ordered In$_{0.5}$Ga$_{0.5}$AlO$_3$ (space group Cm, #8), superlattice period 1 + 1
functional: revPBE
formation enthalpy: -2.13 eV/atom

KTaO$_3$ (space group Amm2, #38)
functional: DFT-PBE
atomic volume: 13.1 Å3/atom
experimental value: KTaO3 (Pm-3m): volume = 12.69 Å³/atom (298 K, diffraction)

TiWV$_2$O$_8$ (space group P2, #3), superlattice period 1 + 1
functional: DFT-PBEsol
atomic volume: 10.2 Å3/atom

CdF$_2$, 2D sheet, bilayer, parallel stacking, F above subsurface F
functional: DFT-HSE06
calculated minimum direct energy gap: 5.503 eV